First-principles data

With DFT-PBE, we obtain for VN (space group I4/mmm, tetragonal) (on the lattice of CrN) a net magnetization of 0.00 μ_B/atom.
Calculations on L12 Pt3Fe (space group Pm-3m) with DFT (r2SCAN) (remark: not the ground state) yield a net magnetization of 1.20 μ_B/atom. As measured, Pt3Fe (disordered fcc, Fm-3m) has a saturation moment per atom of 1 μB (disordered by cold working, low temperature).
With DFT-PBE, we obtain for Hf₂WVO₈ (space group C2/m, monoclinic) (-3% biaxial strain in the (001) plane, other dimensions held) a net magnetization of 0.24 μ_B/atom.
With DFT (r2SCAN), we obtain for Cs6FeGe2O8 (space group P-1) a net magnetization of 0.23 μ_B/atom.
Calculations on CsCl-type NiAl (on the lattice of IrAl) with DFT-PBE yield a net magnetization of 0.00 μ_B/atom.
Calculations on L10 FePt (space group P4/mmm, tetragonal) (at 10 GPa) with DFT (r2SCAN) yield a net magnetization of 1.73 μ_B/atom. Measurements on FePt (P4/mmm) at ambient pressure find a net moment of 1.7 μB/atom.
Calculations on Pb₂TiMnO₆ (space group P4/mmm, tetragonal) with DFT (LDA) yield a net magnetization of 0.30 μ_B/atom.
With DFT-PBE, we obtain for W₂CoNi (space group P4/mmm, tetragonal) (remark: not the ground state) a net magnetization of 0.17 μ_B/atom.